Calculated properties

Within G0W0 from r²SCAN, chalcostibite CuSbS2 (space group No. 62) (on the r2SCAN+rVV10 structure) is found to have a calculated minimum direct band gap of 1.62 eV. In the lab, it shows a smallest direct gap of 1.41 eV (orthorhombic chalcostibite, powder, UV-VIS-NIR diffuse reflectance).
FrCuMnF6 (space group No. 2) was studied in r²SCAN+U, where its calculated minimum direct band gap equals 1.28 eV and its calculated band gap in the presence of spin-orbit coupling equals 1.18 eV.
Within r²SCAN+U, NaMoO2 (space group No. 13) is found to have a calculated minimum direct band gap of 3.69 eV.
Zn2SiO4-II was studied in GW (G0W0 from r²SCAN), where its calculated minimum direct band gap equals 5.89 eV, its spectral weight of the quasiparticle peak at the VBM equals 0.79, its renormalisation factor Z at the conduction-band minimum equals 0.85, its calculated band gap in the presence of spin-orbit coupling equals 5.84 eV and its calculated lowest direct bandgap including spin-orbit interaction equals 5.89 eV. As measured, Zn2SiO4 (willemite, R-3) has a band gap of 5.4 eV.
Within GW (G0W0 from r²SCAN), ThNI (space group No. 129) is found to have a calculated minimum direct band gap of 4.14 eV, a calculated band gap in the presence of spin-orbit coupling of 3.76 eV and a calculated lowest direct bandgap including spin-orbit interaction of 3.91 eV.
Ra2BiF8 (space group No. 44) was studied in HSE06, where its calculated minimum direct band gap equals 1.58 eV and its calculated band gap in the presence of spin-orbit coupling equals 1.47 eV.
Within GW (G0W0 from r²SCAN), Cu2HgSiTeS3 (space group No. 8) is found to have a calculated minimum direct band gap of 1.19 eV, a calculated band gap in the presence of spin-orbit coupling of 1.17 eV and a calculated lowest direct bandgap including spin-orbit interaction of 1.17 eV.
Ca8N5 (space group No. 216) was studied in HSE06, where its calculated minimum direct band gap equals 1.08 eV.
LaLuO3 (space group No. 62) was studied in GW (G0W0 from r²SCAN), where its calculated minimum direct band gap equals 6.92 eV, its calculated band gap in the presence of spin-orbit coupling equals 6.68 eV and its calculated lowest direct bandgap including spin-orbit interaction equals 6.70 eV. Experimentally, it has an optical gap of 5.6 eV (at an unstated temperature, on a single crystal) and an optical gap of 5.6 eV (perovskite).
Within GW (G0W0 from r²SCAN), La2SiO5 (space group No. 14) is found to have a calculated minimum direct band gap of 6.91 eV, a calculated band gap in the presence of spin-orbit coupling of 6.85 eV and a calculated lowest direct bandgap including spin-orbit interaction of 6.89 eV. Experimentally, it has an optical gap of 4.94 eV (undoped, indirect-allowed Tauc plot, diffuse reflectance).
AgCuGa2Te2Se2 (space group C2) was studied in GW (G0W0 from r²SCAN), where its calculated minimum direct band gap equals 1.29 eV, its calculated band gap in the presence of spin-orbit coupling equals 1.16 eV and its calculated lowest direct bandgap including spin-orbit interaction equals 1.16 eV.
skutterudite CoAs3 (space group Im-3) (on the r2SCAN structure) was studied in G0W0 from r²SCAN, plus r²SCAN's shift by spin-orbit coupling, where its calculated minimum direct band gap equals 0.33 eV. In experiments on CoAs3 (Im-3), the band gap is 0.18 eV (skutterudite, polycrystal, hot-pressed, resistivity).
Within GW (G0W0 from HSE06), Ba3Mg2Cu2P4 (space group P-3m1) is found to have a calculated minimum direct band gap of 1.56 eV, a calculated band gap in the presence of spin-orbit coupling of 0.99 eV and a calculated lowest direct bandgap including spin-orbit interaction of 1.54 eV.
Within HSE06, LuNb6Cl18 (space group R-3) is found to have a calculated minimum direct band gap of 0.73 eV.
Within HSE06, Ba2YbSbO6 (space group No. 225) is found to have a calculated minimum direct band gap of 4.87 eV.
Within HSE06, Ce2GeBr2 (space group R-3m) is found to have a calculated minimum direct band gap of 0.89 eV.
Within G0W0 from r²SCAN, CsCu2I3 (space group No. 63) (on the r2SCAN+rVV10 structure) is found to have a calculated minimum direct band gap of 3.79 eV.
AgCuGa2O4 (space group P-6m2) was studied in GW (G0W0 from r²SCAN), where its calculated minimum direct band gap equals 2.83 eV, its calculated band gap in the presence of spin-orbit coupling equals 1.63 eV and its calculated lowest direct bandgap including spin-orbit interaction equals 2.78 eV.
Within GW (G0W0 from r²SCAN), wurtz-stannite Cu2MgSiSe4 is found to have a calculated minimum direct band gap of 2.25 eV, a calculated band gap in the presence of spin-orbit coupling of 2.24 eV and a calculated lowest direct bandgap including spin-orbit interaction of 2.24 eV.
Within HSE06, Rb2BiMg3F12 (space group No. 166) is found to have a calculated minimum direct band gap of 1.59 eV.
AgAsSe2 (space group No. 166) was studied in GW (G0W0 from HSE06), where its calculated minimum direct band gap equals 1.19 eV, its calculated band gap in the presence of spin-orbit coupling equals 0.39 eV and its calculated lowest direct bandgap including spin-orbit interaction equals 1.17 eV. As measured, AgAsSe2 (rocksalt (B1), Fm-3m) has a band gap of 0.9 eV.
Within evGW0, rock-salt AgBr (space group Fm-3m) (on the r2SCAN structure) is found to have a calculated minimum direct band gap of 4.32 eV. As measured, AgBr (phase not stated) has a smallest direct gap of 4.44 eV (4.2 K, exciton peak plus binding energy, optical absorption).
Y5Ir2O12 (space group C2/m) was studied in HSE06, where its calculated minimum direct band gap equals 0.98 eV.
Within GW (G0W0 from r²SCAN), BiCuW2O8 (space group No. 2) is found to have a calculated minimum direct band gap of 2.45 eV, a spectral weight of the quasiparticle peak at the VBM of 0.64, a renormalisation factor Z at the conduction-band minimum of 0.76, a calculated band gap in the presence of spin-orbit coupling of 1.94 eV and a calculated lowest direct bandgap including spin-orbit interaction of 1.94 eV. Experiment gives BiCuW2O8 (P-1) a smallest direct gap of 1.95 eV (triclinic, powder, UV-vis absorption).